* TaWMo<sub>2</sub> in Fm-3m, Hf<sub>Mo</sub> defect, 1 in 16: LAK (remark: doubtful: it includes the strain energy of another functional's geometry) ΔE<sub>sub</sub> 0.86 eV
* PtPdGe2 in Pmc21, (010) surface, 12.3 Å film: PET-OMAD-S (machine-learned potential) surface energy σ 1.73 J/m^2
* VWN2 in Imm2: optB88-vdW electronic DOS in a window of about ±0.4 eV centered on the Fermi energy 0.508 states/eV per atom
* hexagonal NiTe, Te<sub>Ni</sub><sup>×</sup> defect, under +0.5% of biaxial strain in the (0001) plane, 32-atom cell, Te-rich: r²SCAN defect formation enthalpy ΔH<sub>f</sub> 3.17 eV
* Ba<sub>2</sub>SnTiO<sub>6</sub> in Fm-3m, V<sub>Ba</sub><sup>×</sup> defect, 30-atom cell: PBE+U (remark: doubtful: the moment doesn't fit the electron count, so bands are partly filled on this k-mesh) net spin magnetisation per cell 0.929 μB, highest spin magnetic moment among all atomic sites 0.071 μB
* TiMoN2 in P-6m2, Nb substituting for Ti, 25% Nb: PBEsol electronic DOS in a window of about ±0.4 eV centered on the Fermi energy 0.272 states/eV per atom
* Al<sub>2</sub>CS in R3m: LDA electron effective mass m* 0.31 m_0
* PdSe<sub>2</sub> in Pa-3, (010) slab, 12.7 Å film: PBEsol average nearest-neighbor distance ⟨d<sub>NN</sub>⟩ 2.459 angstrom, film thickness measured between the outermost atomic centers 10.83 angstrom, minimum atomic pair distance r<sub>min</sub> 2.400 angstrom
* NbBiCl in P3m1: rev-vdW-DF2 electronic DOS in a window of about ±0.2 eV centered on the Fermi energy 0.578 states/eV per atom, Fermi-surface average of v<sub>F</sub> 4.207 10⁵ m/s
* zinc-blende SnC in F-43m, (110) surface, 5.3 Å film, hydrogen-capped: PBEsol E<sub>vac</sub> − E<sub>CBM</sub> 2.45 eV
* SnPbSTe in R3m, In substituting for Pb, 1 in 7: r²SCAN computed max. energy gap near E<sub>F</sub> 0.306 eV, computed HOMO-LUMO energy gap ΔE<sub>HL</sub> 0.000 eV
* In<sub>4</sub>P<sub>2</sub>AsSb in R3m, Al<sub>In</sub> defect (next to 3 P and 1 Sb), 1 in 16: PBE computed HOMO-LUMO energy gap ΔE<sub>HL</sub> 0.000 eV
* ordered Hf<sub>0.5</sub>Zr<sub>0.5</sub>S<sub>2</sub> in P-3m1: r²SCAN+D3(BJ) V/N 22.6 Å³/atom
* BaCd<sub>2</sub>P<sub>2</sub> in P-3m1, (11-20) slab, 6.7 Å film: PET-OMAD-S (machine-learned potential) surface energy σ 0.65 J/m^2
* WMoS<sub>2</sub>Se<sub>2</sub> in P-6m2: PBE+D3(BJ) computed max. energy gap near E<sub>F</sub> 0.835 eV, computed HOMO-LUMO energy gap ΔE<sub>HL</sub> 0.835 eV [measured: WMoS2Se2 (alloy, P63/mmc): optical gap = 1.74 eV (nanostructure, UV-Vis absorbance)]
* 1T-SnSe<sub>2</sub>, free-standing 2D crystal, 1 layer: PBE+D3 computed E<sub>g</sub> 0.76 eV [measured: bulk SnSe2 (P-3m1): band gap = 1.2 eV (300 K, optical absorption)]
* PbSe in Cmcm, sheet, 3 layers: PBE0@PBE E<sub>vac</sub> − E<sub>CBM</sub> 3.07 eV [measured: PbSe (Fm-3m): electron affinity = 4.2 eV]
* TiO<sub>2</sub>, (001) thin film, about 14 Å thick: PBEsol a-axis length 3.719 angstrom, unit-cell edge length b 5.911 angstrom, average nearest-neighbor distance ⟨d<sub>NN</sub>⟩ 1.833 angstrom, thickness t measured between outermost atomic centres 12.23 angstrom
* ZrSnS4 in P2/m: MACE-MPA-0+D3(BJ) (machine-learned potential) V/N 22.4 Å³/atom
* CdAs2 in I4122, Se substituting for As, 25% Se: r²SCAN length of lattice vector c 5.033 angstrom, doped-site bond distance d<sub>avg</sub>, averaged over the 4 nearest neighbours 2.699 angstrom, change in cell volume per atom 2.297 %
* 4H-SnS<sub>2</sub> in P6<sub>3</sub>mc, free-standing 2D crystal, 2 layers: PBE+D3(BJ) E<sub>vac</sub> − E<sub>CBM</sub> 5.25 eV [measured: SnS2 (P-3m1): electron affinity = 4.24 eV]
* NiO in R-3m: PBEsol computed max. energy gap near E<sub>F</sub> 0.724 eV, computed HOMO-LUMO energy gap ΔE<sub>HL</sub> 0.724 eV [measured: band gap = 3.5 eV (4 K, optical reflectivity)]
* Y<sub>2</sub>In<sub>2</sub>Ga<sub>3</sub>AlN<sub>8</sub> in Pm: HSE06 (remark: doubtful: it includes the strain energy of another functional's geometry) mixing energy relative to In<sub>4</sub>Ga<sub>3</sub>AlN<sub>8</sub> and Y<sub>4</sub>Ga<sub>3</sub>AlN<sub>8</sub> in the Pm structure 22.23 meV atom⁻¹
* HfPtSi<sub>2</sub> in Pmn2<sub>1</sub>, (010) slab, 5.7 Å film: r²SCAN electronic DOS in a window of about ±0.2 eV centered on the Fermi energy 0.451 states/eV per atom
* rutile VO2 in P42/mnm, (001) surface, 5.6 Å film: HSE06 net spin moment 0.33 μ_B/atom
* ordered Sc<sub>0.5</sub>Al<sub>0.5</sub>N in P3m1: PBE V/N 12.5 Å³/atom
* Pd<sub>2</sub>Cd<sub>3</sub>HgAl<sub>2</sub> in Pm: MACE-MPA-0 (machine-learned potential) polycrystalline shear wave velocity 1.478 km s⁻¹, Debye temperature from elastic constants 183.6 K
* GaAlS3 in P-1, Se substituting for S (next to 3 Al and 1 Ga), 1 in 18: PBE doped-site bond distance d<sub>avg</sub>, averaged over the 4 nearest neighbours 2.551 angstrom
* SnGeSi<sub>6</sub>C<sub>8</sub> in Cm: PBE+rVV10L hole effective mass (harmonic mean over directions) 0.544 m_0
* ordered Sn<sub>0.5</sub>Ge<sub>0.5</sub>Te in Cm, (010) slab, 6.4 Å film: LDA surface energy σ 0.51 J/m^2
* ordered Ga<sub>0.2</sub>Al<sub>0.8</sub>Sb in Imm2, (100) slab, 4.4 Å film: HSE06 valence band maximum below the vacuum level 5.56 eV
* ordered GaTe<sub>0.25</sub>Se<sub>0.75</sub> in P3m1, As<sub>Se</sub> defect (site 2 of 3), 16.7% As: r²SCAN+D3(BJ) computed max. energy gap near E<sub>F</sub> 0.278 eV, computed HOMO-LUMO energy gap ΔE<sub>HL</sub> 0.000 eV